Crystal	Space group	Case	Method	Result	lab value
HfTi2SiC4	P3m1	-	DFT-PBEsol	lowest optical phonon at the zone centre (negative if imaginary) 73.33 cm⁻¹	-
tetragonal AgRuO₄	I4̄, #82	-	PBEsol+DMFT	largest lasting moment of a d shell in the paramagnet 0.486 μB; largest instantaneous moment of a d shell 1.687 μB; mass enhancement of the quasiparticles 1.376	-
γ-Si₃N₄	Fd3̄m, #227	uniaxially strained by +4.5% along [111]	LAK	volume 8.6 Å³ per atom	unstrained Si3N4 (P63/m): volume 10.42 Å³/atom (diffraction)
rhombohedral HfTeH₂	R3̄m, #166	-	rev-vdW-DF2	lowest optical phonon at the zone centre (negative if imaginary) 37.56 cm⁻¹	-